Ag, (0001)-cut slab, roughly 14 Å in thickness, outermost Ag sites occupied by Ni
functional: DFT (PBE)
remark: doubtful
largest spin moment on one atom: 0.680 μB

rhombohedral BiFeO₃ (No. 161)
functional: RPBE
largest spin moment on one atom: 3.800 μB
experiment: ordered moment = 3.9 μB (for Fe, give or take 0.2, including the spin that spreads onto neighbouring oxygen, at 5 K, by inelastic neutron scattering, on a single crystal)

rhombohedral CrBr₃, ultrathin sheet, 1L nanosheet
functional: SCAN
largest spin moment on one atom: 2.973 μB

wurtzstannite Cu₂CdGeS₄, bromine-on-sulfur substitution (site 2 of 3), doped with 12.5% bromine
functional: r²SCAN+rVV10
largest spin moment on one atom: 0.213 μB

2H-Ge, neutral germanium self-interstitial, 48-atom supercell
functional: vdW-DF-cx
largest spin moment on one atom: 0.000 μB

Heusler Co₂FeSi
functional: DFT-LDA
largest spin moment on one atom: 2.943 μB
experiment: ordered moment = 2.6 μB (L2_1 full Heusler, for Fe, 300 K, XMCD at L2)

CsLiMoO₄ (No. 216), lead-on-lithium substitution, 1 in every 4 substituted
functional: revPBE
largest spin moment on one atom: 0.139 μB

AgCrTe2 (R3m), (11-20) surface, 6.2 Å film
functional: r2SCAN meta-GGA
largest spin moment on one atom: 3.418 μB

SnSi₃C₄ (No. 215), aluminum-on-tin substitution, 1 in every 8 substituted
functional: PBE+D3(BJ)
largest spin moment on one atom: 0.064 μB

Ge₃Si₃N₈ (No. 174), neutral vacant silicon site, 28-atom supercell
functional: r2SCAN meta-GGA
remark: doubtful
largest spin moment on one atom: 0.736 μB

InGaTe2 (P-6m2), Fe substituting for Ga, 1 in 8
functional: PBE+D3(BJ)
largest spin moment on one atom: 2.846 μB

FeOCl (No. 59), ultrathin sheet, 2-layer-thick film
functional: LDA+U
remark: not the ground state
largest spin moment on one atom: 4.213 μB